| compound | space group | case | functional | remark | V/N [Å³/atom] | observed |
|---|---|---|---|---|---|---|
| CaZn2Cu3 intermetallic | Cmmm, orthorhombic | +3% uniaxial strain along [100] | PBEsol | - | 16 | - |
| zirconium niobium molybdenum carbide (Zr2NbMoC4) | R3m, rhombohedral | - | optB88-vdW | - | 12 | - |
| CdZnSe2 | R3m | - | PBEsol | - | 25 | - |
| TiNi4Al intermetallic | F-43m, cubic | -0.8% biaxial strain in the (001) plane | CHGNet 0.3.0 (machine-learned potential) | - | 12 | - |
| calcium zirconium tin oxide (Ca2ZrSnO6) | P4/mmm, tetragonal | - | SevenNet-l3i5 (machine-learned potential) | - | 14 | - |
| Cd2SSe | R-3m, rhombohedral | - | PET-OMat-S (machine-learned potential) | - | 22 | - |
| HfOS (hafnium oxysulfide) | P213, cubic | - | PET-OMAD-S (machine-learned potential) | - | 15 | - |
| gamma-titanium monohydride | P42/mmc, tetragonal | +3% biaxial strain in the (001) plane | PET-OMAD-S (machine-learned potential) | - | 10 | - |
| perovskite lutetium chromite | - | at 3 GPa | PBEsol | not the ground state | 10 | - |
| SiGeO4 | Cmmm, orthorhombic | - | PBE | - | 9 | - |
| NbNH | Pmn21, orthorhombic | - | LDA | - | 9 | - |
| platinum palladium silicide (PtPdSi2) | P21/m, monoclinic | -3% biaxial strain in the (010) plane | PBEsol | - | 14 | - |
| palladium platinum nickel silicide (PdPt2NiSi4) | Pm, monoclinic | - | r2SCAN | - | 14 | - |
| Ti4HfCN4 | R3m, rhombohedral | +1% uniaxial strain along [11-20] | PBE | - | 10 | - |
| potassium tantalum niobium oxide (K2TaNbO6) | P4mm, tetragonal | -1.6% biaxial strain in the (001) plane | PET-MAD-S 1.6+D3(BJ) (machine-learned potential) | - | 13 | - |
| In3As2Sb | I-4m2, tetragonal | - | LDA | - | 29 | - |
| HgZnSeTe | R3m, rhombohedral | - | rSCAN | - | 29 | - |
| LiPtAgGa intermetallic | F-43m, cubic | - | LDA | - | 14 | - |
| body-centered cubic gold | - | - | revPBE | - | 19 | Au (Fm-3m): volume 16.96 Å³/atom (diffraction) |
| RuIn3 intermetallic | P42/mnm, tetragonal | +1.5% uniaxial strain along [001] | PBEsol | - | 22 | - |
| rocksalt calcium telluride | Fm-3m, cubic | - | PET-OMat-S (machine-learned potential) | - | 33 | volume 31.93 Å³/atom (diffraction) |
| hcp Ru | P63/mmc | at 8 GPa | PET-OMat-S (machine-learned potential) | - | 13 | Ru (P63/mmc) at ambient pressure: volume 13.55 Å³/atom (diffraction) |
| barium strontium hafnium oxide (BaSrHf2O6) | Fm-3m, cubic | - | PBE | - | 14 | - |
| In10GaSn | C2 | +2.4% biaxial strain in the (001) plane | MACE-MPA-0 (machine-learned potential) | - | 27 | - |